DFT results

## monoclinic La2Mo3O12 [C2/c]
an estimate of Ce³⁺'s light (PBEsol ΔSCF and a learned potential's force constants) results
estimated Stokes shift of Ce³⁺: 0.59 eV
estimated width of each of Ce³⁺'s two emission bands at 300 K: 349 meV

## trigonal LuYO3 [P3m1]
an estimate of Ce³⁺'s light (r2SCAN+U ΔSCF and a learned potential's force constants) results
estimated Stokes shift of Ce³⁺: 0.26 eV
estimated width of each of Ce³⁺'s two emission bands at 300 K: 209 meV

## monoclinic Na3GdI6 [P21/c]
an estimate of Ce³⁺'s light (PBEsol ΔSCF and a learned potential's force constants) results
estimated Stokes shift of Ce³⁺: 0.13 eV
estimated width of each of Ce³⁺'s two emission bands at 300 K: 139 meV

## Sr2GaTaO6 [I4/m]
an estimate of Ce³⁺'s light (r2SCAN+U ΔSCF and a learned potential's force constants) results
estimated Stokes shift of Ce³⁺: 0.32 eV
estimated width of each of Ce³⁺'s two emission bands at 300 K: 232 meV